DFT results

PET-MAD-S 1.6 (machine-learned potential) gives Sc₃Ga₂Al₃N₈ in P3m1 a bulk modulus K of 173 GPa.

SCAN predicts that HfZrTi₂O₈ in P422 (-4.5% uniaxial strain along [110], other dimensions held) (remark: doubtful) has a CBM effective mass of 3.38 m_e.

CHGNet 0.3.0 (machine-learned potential) gives rhombohedral double perovskite Ba₂BiTaO₆ an atomic volume of 16.3 Å3/atom.

When InAs (F-43m) is measured, the shear modulus is 29.5 GPa (isotropic average of measured elastic constants) and the Young's modulus is 74 GPa. PET-OMAD-S (machine-learned potential) gives wurtzite InAs in P6₃mc a G_Hill of 24.31 GPa, a Young's modulus E in the Hill approximation of 63.16 GPa, a c11 of 86.51 GPa, a c12 of 39.99 GPa, a c13 of 29.89 GPa and a c33 of 98.69 GPa.

optB88-vdW predicts that HfZrTiTe6 in P3m1 (-1.5% biaxial strain in the (0001) plane) has a DOS near E_F (about ±0.2 eV) of 0.348 states/eV per atom, a strain energy of 4.280 meV/atom and an average in-plane stress (σ_xx + σ_yy)/2 (tensile > 0) of -1.400 GPa.

GGA-PBE gives TaNbV₂O₁₀ in Pm a calculated energy gap of 1.48 eV.

GLLB-SC gives ordered W₀.₅Mo₀.₅Te₂ in P6̄m2 a CBM effective mass of 0.47 m_e.

PET-OMat-S (machine-learned potential) gives Zr₂N in P4₂/mnm a formation energy of -1.31 eV per atom.

GGA-PBEsol gives ordered NiGe₀.₅Si₀.₅ in Pmn2₁ (-2% biaxial strain in the (001) plane) a distance from Ge to its farthest first-shell neighbor of 2.690 angstrom and a strain perpendicular to the (001) plane of 2.268 %.

GGA-PBE predicts that TlNa₂AgO₂ in I4mm has a lowest ω_opt(Γ) (< 0 if imaginary) of 39.46 cm⁻¹.

GGA-PBEsol gives MgCd₂O₃ in P3̄m1 (+2% biaxial strain in the (0001) plane, other dimensions held) a strain energy of 8.748 meV/atom and an average in-plane stress (σ_xx + σ_yy)/2 (tensile > 0) of 5.920 GPa.

r2SCAN+D3(BJ) gives ordered AlP₀.₅As₀.₅ in P3m1 a calculated energy gap of 2.08 eV.

GGA-PBEsol gives beta-MoSi₂ in P6₂22 (remark: doubtful: the gap is so narrow that the bands may be crossed or inverted) a calculated min. direct gap of 0.535 eV.

r²SCAN gives Zr₂Ti₂CN₃ in R3̄m a DOS near E_F (about ±0.2 eV) of 0.330 states/eV per atom.

GGA-PBE predicts that InGaAl₂O₆ in R3 (+1.6% biaxial strain in the (0001) plane, other dimensions held) has a strain energy of 7.553 meV/atom and an average in-plane stress (σ_xx + σ_yy)/2 (tensile > 0) of 7.739 GPa.

r²SCAN predicts that SnSi7 in Amm2 (+2% biaxial strain in the (001) plane, other dimensions held) has a mean nearest-neighbour (NN) spacing of 2.411 angstrom, a min. Sn–1NN distance of 2.535 angstrom and a distance from Sn to its farthest first-shell neighbor of 2.567 angstrom.